When monoclinic ThCN [C2/m, No. 12] (+2% (100) biaxial strain) is calculated with DFT-HSE06, the calculated band gap is 3.08 eV.
We ran DFT-r2SCAN on tetragonal TaTiBa2O6 [P4/mmm, No. 123] (-1.5% (001) biaxial strain) and found that its calculated band gap is 0.00 eV.
When orthorhombic ordered Rb0.5Li0.5TaO3 [Pmm2, No. 25] (in the unit cell of KLiTa2O6) is calculated with HSE06@PBE, the calculated band gap is 4.01 eV.
We ran HSE06@PBE on InGaSSe [P-3m1] (+3.6% biaxial strain in the (0001) plane, other dimensions held) and found that its calculated band gap is 0.81 eV.
When W4S5Se3 [Pm] (Pm order with 35% unlike pairs) is calculated with r2SCAN0, the calculated band gap is 2.16 eV.
When w-boron nitride (+2% (0001) biaxial strain) is calculated with HSEsol, the calculated band gap is 6.56 eV. In the lab, unstrained BN (hexagonal, P63/mmc) shows a band gap of 6.4 eV (approximate).
We ran GLLB-SC on orthorhombic tantala [Cmmm, No. 65] (uniaxial [100] strain of +4.5%) and found that its calculated band gap is 4.27 eV. Experimentally, unstrained Ta2O5 (phase not stated) has a band gap of 4.0 eV (approximate).
When an atomically thin sheet of tin(IV) sulfide is calculated with DFT (LDA), the calculated band gap is 1.47 eV.
When GeSi8C [Imm2] (+3.38% shear strain between [010] and [100]) is calculated with GFN1-xTB (tight binding) (remark: doubtful: the gap is so narrow that the bands may be crossed or inverted), the calculated band gap is 0.13 eV.
When Sc5In2N7 [C2/m] (-0.75% biaxial strain in the (001) plane) is calculated with PW91, the calculated band gap is 0.85 eV.
When vacancy-ordered double perovskite cesium hexachlorohafnate is calculated with DFT-PBE, the calculated band gap is 4.24 eV. Measurements on it find an optical gap of 5.6 eV (powder, photoluminescence excitation maximum of the intrinsic 375 nm emission).
We ran DFT-HSE06 on an atomically thin sheet of ordered Cd0.5Zn0.5Cl2 (in the unit cell of MgZnCl4) and found that its calculated band gap is 5.78 eV.
We ran DFT-PBEsol on L12 NiFe3 [Pm-3m, No. 221] (-2.4% (111) biaxial strain) and found that its calculated band gap is 0.00 eV.
When monoclinic ordered In0.75Ga0.25Sb0.25As0.75 [Pm, No. 6] (-1.5% (001) biaxial strain) is calculated with HSE03 (remark: doubtful: the step to a band edge, which was taken from another method's bands, may not hold here), the calculated band gap is 0.00 eV.
We ran BLYP on orthorhombic MoTi3Si8 [Amm2, No. 38] and found that its calculated band gap is 0.00 eV.
We ran DFT-PBEsol on hexagonal InCaGe [P-62m, No. 189] and found that its calculated band gap is 0.00 eV.